Calculated properties

formula; space group; experiment; method; result
wurtzite cadmium(II) sulfide; -; band gap = 2.4 eV (greenockite); DFT-HSE06; computed direct band gap 2.19 eV
Tl2Hg3Te4; No. 15; optical gap = 0.9 eV (at an unstated temperature); DFT-HSE06; computed direct band gap 1.31 eV
In5As3S3; No. 25; -; HSEsol; "computed direct band gap 0.97 eV; computed electronic band gap E_g with SOC included 0.95 eV; ρ 4.86 g/cm3; decomposition energy (negative if stable) 45 meV/atom"
CuSiON; Cmce; -; DFT-HSE06; "computed direct band gap 2.52 eV; ρ 4.16 g/cm3; decomposition energy (negative if stable) 80 meV/atom"
SrSn2O3; No. 62; -; DFT-HSE06; computed direct band gap 1.82 eV
Cs2AgGaF6; No. 225; -; HSE06+D3; "computed direct band gap 4.90 eV; ρ 5.48 g/cm3; decomposition energy (negative if stable) -36 meV/atom"
Cu2BeSiTe4; No. 121; -; DFT-HSE06; computed direct band gap 1.05 eV
SrGeSe2; No. 26; -; DFT-HSE06; "computed direct band gap 1.23 eV; computed electronic band gap E_g with SOC included 1.11 eV"